Calculated properties

With r2SCAN, we obtain for SnHgZn2S4 (space group I-42m, no. 121) (under biaxial strain of -1% in the (001) plane) a V/N of 23.9 Å^3/atom. Calculations on PdAl8 (space group I4/mmm, no. 139) with BLYP (remark: doubtful) yield a mean density of states in a window of roughly ±0.2 eV centred on EF of 0.407 states/eV per atom. With HSE06, we obtain for Cs2USe4 (space group I4/mmm, no. 139) a calculated minimum direct band gap of 1.000 eV, a mh* (harmonic average over directions) of 0.355 mₑ, a polycrystalline shear modulus in the Voigt-Reuss-Hill approximation of 10.75 GPa, a Hill Young's modulus EH of 27.86 GPa, an elastic tensor component C11 of 76.38 GPa and an elastic tensor component C12 of 9.67 GPa. With rev-vdW-DF2, we obtain for MnPt2Se6 (space group C2/m, no. 12) (ferromagnetic (001) planes stacked antiferromagnetically) a maximum local spin moment of 2.977 Bohr magnetons and an energy relative to the FM-initialized state of 3.43 meV per Mn atom. With LDA, we obtain for ZnCN2 (space group P63/mmc, no. 194) a bulk elastic modulus of 136 GPa. Calculations on Fe3Pd3Mn2 (space group Pmmm, no. 47) with PBEsol (remark: not the ground state) yield a mean density of states in a window of roughly ±0.2 eV centred on EF of 1.046 states/eV per atom, a spin polarization near EF of -56.49 %, a maximum local spin moment of 3.444 Bohr magnetons, a magnetocrystalline anisotropy energy (positive for an easy axis) of -0.034 meV/atom, a Ku of -0.409 MJ/m³ and a mL (most magnetic element) of 0.005 Bohr magnetons. With HSE06, we obtain for HfTaV2Ge2 (space group P4mm, no. 99) a calculated VBM–CBM gap of 0.00 eV. Calculations on Ta3ReS8 (space group P-6m2, no. 187) with LDA (remark: doubtful: it includes the strain energy of another functional's geometry) yield a ΔEf of -1.04 eV per atom. Calculations on PbTe (space group P63/mmc, no. 194) with PET-MAD-S 1.6 (machine-learned potential) yield a V/N of 35.5 Å^3/atom. Experiment gives PbTe (Fm-3m) a volume of 33.73 Å³/atom (diffraction). Calculations on NbMoSe4 (space group R3m, no. 160) (at p = 8 GPa) with r2SCAN+D3(BJ) yield a V/N of 18.7 Å^3/atom. Calculations on Ta2Mo5 (space group I4/mmm, no. 139) with HSE12s yield a calculated VBM–CBM gap of 0.00 eV. Calculations on TiAl3-type VPt3 (under biaxial strain of +1.5% in the (100) plane) with rMGGAC yield a total magnetic moment per atom of 0.25 μB/atom. Experiment gives unstrained VPt3 (I4/mmm) a saturation moment per atom of 0.025 μB (4.2 K, high-field magnetization to 150 kOe). With HSE06, we obtain for SrHfN2O8 (space group P-3, no. 147) an absorption edge at α = 10 μm⁻¹ of 5.867 eV, a reflectivity R(λ = 589 nm) of 9.019 %, a refractive index at 589 nm of 1.858, an imaginary part of the refractive index at 589 nm of 0.000, a refractive index at 193 nm of 2.249 and an imaginary part of the refractive index at 193 nm of 0.420. Calculations on La3Ru2Ge3 (space group C2/m, no. 12) with HSE06 yield a calculated VBM–CBM gap of 0.00 eV. With PBEsol, we obtain for LaRuC2 (space group P41, no. 76) a mean density of states in a window of roughly ±0.4 eV centred on EF of 0.530 states/eV per atom. Calculations on TiAu4 (space group Pnma, no. 62) (under biaxial strain of +1.5% in the (001) plane) with HSE06 (remark: doubtful) yield a strain energy Es of 6.024 meV/atom. Calculations on W2VS5Te (space group P3m1, no. 156) with LDA (remark: doubtful: it includes the strain energy of another functional's geometry) yield a ΔEf of -0.83 eV per atom. Calculations on Ta7Pt6 (space group R-3m, no. 166) (ε_[11-20] = -1%, uniaxial) with HSE06 yield a calculated VBM–CBM gap of 0.00 eV. Calculations on SrCaSn2O6 (space group P4/mmm, no. 123) with evGW0@r2SCAN yield a calculated VBM–CBM gap of 3.86 eV. With r2SCAN, we obtain for SnSi6C2Ge5 (space group R3m, no. 160) (at p = 3 GPa) a volume change of -2.942 %. With PBEsol, we obtain for Ti4ZrFe5 (space group P4/mmm) a ΔEf of -0.40 eV per atom. With r2SCAN+D3(BJ), we obtain for C30H32N2O2 (space group P-1, no. 2) (at p = 3 GPa) a V/N of 7.3 Å^3/atom. In the lab, C30H32N2O2 (P-1) at ambient pressure shows a volume of 9.14 Å³/atom (293 K, diffraction). Calculations on Hf2CoGe (space group P21/m, no. 11) with HISS yield a calculated VBM–CBM gap of 0.00 eV. Calculations on MnRu4Si3 (space group I4/mmm, no. 139) with r2SCAN yield a vL (polycrystal) of 6.974 km s⁻¹, a polycrystalline transverse sound velocity of 3.790 km s⁻¹ and a Debye temperature from elastic wave velocities of 541.7 K.